DFT results

With WC, we obtain for Ga5AlP4As2 in P3m1, #156 (under uniaxial strain of -2% in the [11-20] direction) an E(ε) − E(0) of 3.249 meV/atom and a uniaxial stress σ (positive in tension) of -2.399 GPa. With HSE, we obtain for TiNi2P2 in I4/mmm (on the lattice of ScNi2P2) a theoretical energy band gap of 0.0 eV. With GGA-PBEsol, we obtain for CoNiTe2O2 in P4mm, #99 a mass per unit volume of 6.473 g/cm^3, an average nearest-neighbour interatomic distance of 2.090 Å, a Ni–neighbour distance averaged over the 4 closest atoms of 1.906 Å and a Co–neighbour distance averaged over the 4 closest atoms of 1.901 Å. Calculations on CaLaS2 in R-3m, #166 (with the lattice vectors of CaYS2) with r²SCAN yield an average nearest-neighbour interatomic distance of 2.768 Å and an average of the 6 shortest interatomic distances from the La site of 2.858 Å. Calculations on KScTi2O6 in Imm2, #44 with HSE yield a mean atomic volume of 11 Å^3/atom. Calculations on Ag2VPO6 in C2/m, #12 (pressure: 2 GPa) with r²SCAN yield a mean atomic volume of 12 Å^3/atom. As measured, Ag2VPO6 (C2/m) at ambient pressure has a volume of 12.33 Å³/atom (diffraction). Calculations on ordered Zn0.5Cd0.5SiAs2 in I-4, #82 with r²SCAN yield a CBM effective mass of 0.10 m_e. With SevenNet-0 (machine-learned potential), we obtain for Ru4NiPt3P4 in P-43m a lowest ω_opt(Γ) (< 0 if imaginary) of 64.43 1/cm. With r2SCAN+rVV10, we obtain for Cd2MnICl5 in Cm, #8 a theoretical energy band gap of 2.7 eV. With WC, we obtain for La2Rh in Pnnm, #58 a density of states within about 0.4 eV of the Fermi energy of 1.014 states/eV per atom. With GGA-PBEsol, we obtain for MgLaAg2Hg2 in P-3m1 a density of states within about 0.2 eV of the Fermi energy of 0.633 states/eV per atom, a modulus of rigidity (Hill average) of 8.29 GPa, a Hill Young's modulus E_H of 23.91 GPa, a C11 of 115.9 GPa, a C12 of 72.98 GPa and a C13 of 49.64 GPa. Calculations on SrCaBiBr in R3m, #160 with HSE yield a CBM effective mass of 0.19 m_e.